PrCd3 (Fm-3m): theory against experiment

Formation energy
- lab: -155.2 kJ/mol, or -0.4021 eV/atom (formation enthalpy, 298 K, solution calorimetry in liquid Sn)
- calculated, DFT (r2SCAN): -0.36 eV/atom
- calculated, DFT (PBEsol): -0.335 eV/atom